Within DFT (PBEsol), SnIn2MgN4 (I-42m, no. 121) (fixed MgGa2SnN4 cell) (remark: without LO-TO splitting) is found to have an ω_max(Γ) of 737 1/cm.

Ca2Pb (Fm-3m) was studied in PET-OMat-S (machine-learned potential) (remark: without LO-TO splitting), where its ω_max(Γ) equals 155 1/cm.

Zn2SnHgTe4 (I-4, no. 82) was studied in DFT (PBEsol) (remark: without LO-TO splitting), where its ω_max(Γ) equals 177 1/cm.

GaScCu2Se4 (I-42m, no. 121) was studied in MACE-MPA-0+D3(BJ) (machine-learned potential) (remark: without LO-TO splitting), where its ω_max(Γ) equals 259 1/cm.

Cu4Fe2SiGeS8 (Pm) was studied in hybrid DFT (HSE06) (remark: without LO-TO splitting), where its ω_max(Γ) equals 517 1/cm.

Mg2AsP7 (P1, no. 1) was studied in DFT (PBEsol) (remark: without LO-TO splitting), where its ω_max(Γ) equals 470 1/cm.

Nb5WC6 (P-6m2, no. 187) was studied in DFT (PBEsol) (remark: without LO-TO splitting), where its ω_max(Γ) equals 706 1/cm.

PtSnS3Te (P3m1, no. 156) was studied in rVV10 (remark: without LO-TO splitting), where its ω_max(Γ) equals 304 1/cm.

CuPt2Ag (Pmmm, no. 47) was studied in DFT (PBEsol) (remark: without LO-TO splitting), where its ω_max(Γ) equals 211 1/cm.

Within DFT (PBEsol), BiYRb2S4 (P2/m, no. 10) (under an applied pressure of 4 GPa) (remark: without LO-TO splitting) is found to have an ω_max(Γ) of 280 1/cm.

ScLiO2 (P63/mmc) was studied in DFT (r2SCAN) (remark: without LO-TO splitting), where its ω_max(Γ) equals 931 1/cm.

In the lab, ZnTe (F-43m) at ambient pressure shows a highest zone-centre phonon of 176.8 cm⁻¹ (inelastic neutron scattering at room temperature). Within CHGNet 0.3.0+D3(BJ) (machine-learned potential), ZnTe (P63mc, no. 186) (under an applied pressure of 4 GPa) (remark: without LO-TO splitting) is found to have an ω_max(Γ) of 201 1/cm.

TaRbSI4 (C2, no. 5) was studied in HSE06+D3 (remark: without LO-TO splitting), where its ω_max(Γ) equals 472 1/cm.

CaBaF2 (R-3m, no. 166) was studied in DFT (LDA) (remark: without LO-TO splitting), where its ω_max(Γ) equals 336 1/cm.

VGeAs (I4mm, no. 107) was studied in hybrid DFT (HSE06) (remark: without LO-TO splitting), where its ω_max(Γ) equals 273 1/cm.

Within SevenNet-l3i5 (machine-learned potential), MnCaF6 (R-3, no. 148) (-4.5% uniaxial deformation along [0001]) (remark: without LO-TO splitting) is found to have an ω_max(Γ) of 597 1/cm.